First-principles data

Q: What does r²SCAN+D3(BJ) give for Y2AgAuS4 in Pm?
A: The atomic volume is 23.0 Å³ per atom.

Q: What does GGA-PBEsol give for BaCuInSn2 in Imm2?
A: The resistivity ρ at 300 K is 23.2 micro-ohm cm.

Q: What does PET-OMAD-S (machine-learned potential) give for CuZnSrGe2 in I-4m2?
A: The compression modulus is 69 GPa.

Task: estimate the vdW-DF2 result for Ga4ZnP4S in R3m (+1.5% (11-20) biaxial strain).
Answer: calculated energy band gap 0.52 eV

Q: What does GGA-PBEsol give for GaZr2Sb3 in P-4m2?
A: The average DOS within approximately ±0.2 eV of the Fermi level is 0.361 states/eV per atom, the GH is 71.09 GPa, the VRH-averaged elastic modulus E is 172.9 GPa, the second-order elastic constant C11 is 178.6 GPa, the second-order elastic constant C12 is 65.77 GPa and the second-order elastic constant C13 is 56.91 GPa.

Q: What does r²SCAN give for Au3Al2RhS6 in C2/m?
A: The D_calc is 6.805 g/cc, the nearest-neighbor distance averaged over all atoms is 2.322 Å, the lattice constant a is 6.107 Å, the cell parameter along the b axis is 10.59 Å, the cell length c is 7.390 Å and the angle between the a and c axes of the conventional cell is 106.3 deg.

Task: estimate the HSE06 result for HgMgTeSe in Cm.
Answer: atomic volume 30.9 Å³ per atom

Q: What does GGA-PBEsol give for HfSc2MgO6 in R3 (remark: doubtful)?
A: The effective mass of electrons is 2.12 m_0.

Q: What does GGA-PBEsol give for Al4GaP5 in I-4?
A: The ΔHf is -0.54 eV atom⁻¹.

Task: estimate the LDA result for AlP in P42/mnm (-3% biaxial strain in the (100) plane).
Answer: total (electronic + ionic) dielectric constant 10.7
Measurements on unstrained AlP (F-43m) find a static permittivity of 9.8 (300 K).

Task: estimate the GGA-PBEsol result for NaMnO2 (sodium manganese dioxide) in P2/c.
Answer: ΔHf -1.75 eV atom⁻¹

Task: estimate the r²SCAN result for GaN (gallium nitride) (+1.2% [1-100] uniaxial strain).
Answer: calculated energy band gap 2.23 eV
When unstrained GaN (wurtzite, P63mc) is measured, the band gap is 3.4 eV (optical).